DFT results

When SrBe3O4 [P-62c] is calculated with HSE, the computed band gap is 5.6 eV.

We ran HSEsol on WMoS4 [P-3m1] and found that its computed band gap is 1.3 eV. Measurements on WMoS4 (alloy, P63/mmc) find a band gap of 1.4 eV (photoluminescence at ambient conditions).

When In3BN4 [P3m1] is calculated with GGA-PBEsol (remark: doubtful: the gap is so narrow that the bands may be crossed or inverted), the computed band gap is 0.1 eV.

When CsCdF2I [Pmmm] ((001) in-plane biaxial strain of -1%) is calculated with PBE0@PBE, the computed band gap is 3.9 eV.

We ran HSE06@PBE on LaYO3 [P-3m1] and found that its computed band gap is 5.7 eV.

When MgGeO2 [C2/m] (P = 5 GPa) is calculated with HSE06@PBE, the computed band gap is 3.4 eV.

When ZrNF [F-43m] is calculated with GW (G0W0@PBE), the computed band gap is 4.4 eV.

We ran GW (G0W0@PBE) on α-cristobalite SiO2 [P41212] and found that its computed band gap is 8.7 eV. Measurements on SiO2 (phase not stated) find a band gap of 9.0 eV (indirect).

We ran GGA-PBE on ordered Hf0.75Ti0.25O2 [I-42m] and found that its computed band gap is 3.4 eV.

When InSb [Pmmn] (-1% [010] uniaxial strain) is calculated with GGA-PBE, the computed band gap is 0.0 eV. In the lab, unstrained InSb (ZnS type, F-43m) shows a band gap of 0.17 eV (298 K).

When Cd4Zn2SSe5 [P3m1] ((0001) in-plane biaxial strain of -1.5%) is calculated with HSE06@PBE, the computed band gap is 1.5 eV.

We ran PBE+D3(BJ) on Mo2S3Se [P3m1] (-0.5% uniaxial strain along [11-20]) and found that its computed band gap is 0.7 eV. In experiments on Mo2S3Se (alloy, P63/mmc), the optical gap is 1.79 eV (1 layer, photoluminescence).

We ran DFT-LDA on β-Li3N [P63/mmc] ((10-10) in-plane biaxial strain of +0.75%) and found that its computed band gap is 1.1 eV. When unstrained Li3N (P6/mmm) is measured, the band gap is 2.2 eV (300 K).

When HfSnO4 [Cmmm] is calculated with GW (G0W0@PBE), the computed band gap is 4.0 eV.

We ran HSE on sulvanite Cu3NbSe4 [P-43m] and found that its computed band gap is 2.2 eV. Experiment gives it a band gap of 2.14 eV (powder, optical absorption).

We ran HSE on Mg3PAs [Cmme] (+1.2% [001] uniaxial strain) and found that its computed band gap is 1.1 eV.